Formula & Space group & Case & Functional & Remark & Result & lab value \\
\hline
Lu2MgHfTe6 & P-31m, No. 162 & - & r²SCAN+rVV10 & - & bulk modulus 33 GPa & - \\
LiMg2Cu3 & P63/mmc, No. 194 & face: (0 0 1) & r²SCAN, with faces that a learned potential relaxed and DFT didn't & - & formation energy of a 5 nm particle, from slabs that a learned potential relaxed and DFT didn't 0.026 eV per atom & - \\
GeOsS & P21/c & - & r²SCAN+rVV10 & - & net moment 0.00 μB per atom & - \\
Cu4BeSi2S7 & Cc, No. 9 & - & HSE06 & - & net moment 0.00 μB per atom & - \\
ZrTe & R-3m & (0001) surface & r²SCAN & - & surface energy 0.09 J/m² & - \\
CoSn2Ge & Cmce, No. 64 & - & r²SCAN & - & volume 19.0 Å³ per atom & - \\
Gd(OH)Se & P21/m & - & HSE06 & - & calculated least direct gap 3.79 eV; calculated band gap with spin-orbit coupling 3.03 eV & - \\
Zr3N4(11-20) surface & P63/m, No. 176 & - & r²SCAN & - & surface energy 1.14 J/m² & - \\
Sr12GdBi10Cu12ScS36 & Pm, No. 6 & - & r²SCAN & - & bulk modulus 52 GPa & - \\
Ga6Sb4O15 & P63mc & - & r²SCAN & - & calculated band gap 3.17 eV & - \\
KTa7Mo2C9 & P4/mmm, No. 123 & - & r²SCAN & - & energy of formation -0.40 eV per atom & - \\
TaW3B4 & Pmm2, No. 25 & - & r²SCAN & - & volume 10.6 Å³ per atom & - \\
Nb2SnB3 & Cmmm, No. 65 & - & r²SCAN & - & shear modulus 85 GPa; Young's modulus 217 GPa & - \\
Gd2YO3ClF2(001) surface & P4/nmm, No. 129 & - & r²SCAN+rVV10 & - & ionization potential 7.53 eV & - \\
Sr2Pb4(OH)2S5 & C2, No. 5 & - & vdW-DF3-opt2 & - & density 6.16 g/cm³ & - \\
Ga13As5O32 & P-1, No. 2 & substitutional Hf impurity at the Ga site (HfGa) & a hydrogen-like model (on r²SCAN+rVV10's band mass) & a hydrogen-like estimate & Hf's donor level below the conduction-band bottom, by HSE06 0.03 eV; defect's deepest level by HSE06, from the nearer band edge 0.03 eV & - \\
Pt3Ag & Cmmm, No. 65 & - & r²SCAN & - & energy of formation -0.04 eV per atom & - \\
Bi14O20(SO4) & Cm, No. 8 & - & HSE06 & - & net moment 0.00 μB per atom & - \\
HfZr2Cl6 & Cm, No. 8 & - & G0W0 from r²SCAN (with r²SCAN's spin-orbit coupling added) & - & calculated least direct gap by G0W0 with spin-orbit coupling 1.81 eV; calculated excess of the least direct gap over the band gap by G0W0 with spin-orbit coupling 0.33 eV & - \\
Rh2SbTe3 & Pc & - & r²SCAN & - & volume 22.6 Å³ per atom & - \\
In14CrGe6S28 & P1 & - & r²SCANh & the magnetic order is undecided & largest atomic moment 3.43 μB; magnetisation 0.04 T & - \\
CuMg30InV16O72 & P3, No. 143 & - & r²SCAN & - & energy of formation -2.73 eV per atom & - \\
GeSi3 & Pmma & - & HSE06 & - & calculated band gap 0.87 eV & - \\
AgMg2InS4 & Cm, No. 8 & - & r²SCAN & - & volume 23.5 Å³ per atom & - \\
Ba3Ge4 & Immm, No. 71 & - & r²SCAN+rVV10 & - & density 5.53 g/cm³; energy above competing phases 39 meV/atom; cohesive energy 3.94 eV/atom; states at Fermi level 0.51 per eV per atom & - \\
AgTiO2F & Ima2 & - & r²SCAN & - & bulk modulus 139 GPa & - \\
NaPaO3 & R3c, No. 161 & - & r²SCAN & - & bulk modulus 100 GPa & - \\
Ba2Sc2O5 & Pc, No. 7 & - & NEVPT2 & - & energy of Cr³⁺'s ⁴T2 band 1.79 eV; energy of Cr³⁺'s ⁴T1(F) band 2.83 eV & - \\
ordered Ba0.5Ca0.5Be2N2 & P4/nbm, No. 125 & - & r²SCAN & - & density 3.77 g/cm³; energy above competing phases -3 meV/atom; cohesive energy 5.06 eV/atom & - \\
RhTe2 & Pnma & - & r²SCAN+rVV10 & - & density 8.32 g/cm³; energy above competing phases 27 meV/atom; cohesive energy 4.06 eV/atom; states at Fermi level 0.37 per eV per atom & RhTe2 (pyrite, Pa-3): density = 8.84 g/cm³ (polycrystal) \\
Li2SrSiO4 & I-42m, No. 121 & - & an estimate of Ce³⁺'s light (r²SCAN+U ΔSCF and a learned potential's force constants, scaled to measurement) & - & estimated energy of Ce³⁺'s 5d-4f emission 3.34 eV & - \\
Ti3B8O6N8 & P-3 & - & r²SCAN & - & net moment 0.00 μB per atom & - \\